[PBE] tetragonal Ni1 Ru1 Si2 Zr1 (I4̄m2), (100) slab, 5.8 Å thin film: E_vac − EF = 4.45 eV
[WC] cubic Al1 Co2 Cr1 (Fm3̄m), (110) slab, 6.0 Å thin film (remark: doubtful): E_vac − EF = 4.71 eV
[PBEsol] cubic Co1 Si1 V1 (F4̄3m), (110) slab, 3.8 Å thin film: E_vac − EF = 4.20 eV
[PBE] FeB-type hafnium monosilicide, (100) slab, 13.6 Å thin film: E_vac − EF = 2.70 eV
[PBEsol] tantalum mononitride (TaN), film with its surfaces parallel to the (112̄0) planes, thickness ≈ 10 Å, Nb substituted for the outermost Ta: E_vac − EF = 4.05 eV
[r2SCAN] 1T-tantalum(IV) sulfide (P3̄m1), two-dimensional (2D) nanosheet, layer number N = 1: E_vac − EF = 5.12 eV [expt.: TaS2 (P-3m1): work function 5.2 eV]
[vdW-DF2] orthorhombic Mo1 O5 W1 (Amm2), (010) slab, 3.7 Å thin film: E_vac − EF = 5.02 eV
[PBE] TaNbC2 (P-6m2), (11-20) surface, 7.4 Å film: E_vac − EF = 4.07 eV
[AM05] L10 FeNi, (110) slab, 3.5 Å thin film: E_vac − EF = 4.25 eV
[PBE] L12 PtNi3 (Pm-3m), (111) surface, 4.2 Å film: E_vac − EF = 5.18 eV
[PBE] monoclinic tantalum diarsenide (TaAs₂) (C2/m), (100) slab, 16.2 Å thin film: E_vac − EF = 4.78 eV
[PBE] Ti2C (R-3m), (11-20) surface, 6.1 Å film: E_vac − EF = 3.10 eV
[WC] iron (Fe), film with its surfaces parallel to the (001) planes, thickness ≈ 7 Å, Co substituted for the outermost Fe: E_vac − EF = 3.44 eV
[PBE] orthorhombic Si8 Ta1 W3 (Cmmm), (010) slab, 3.9 Å thin film: E_vac − EF = 4.45 eV
[r2SCAN] tetragonal Cd1 Ti1 (P4/nmm), (100) slab, 8.6 Å thin film: E_vac − EF = 3.87 eV
[PBE] trigonal Co1 Cu1 Ni1 (P3m1), (112̄0) slab, 5.0 Å thin film: E_vac − EF = 4.40 eV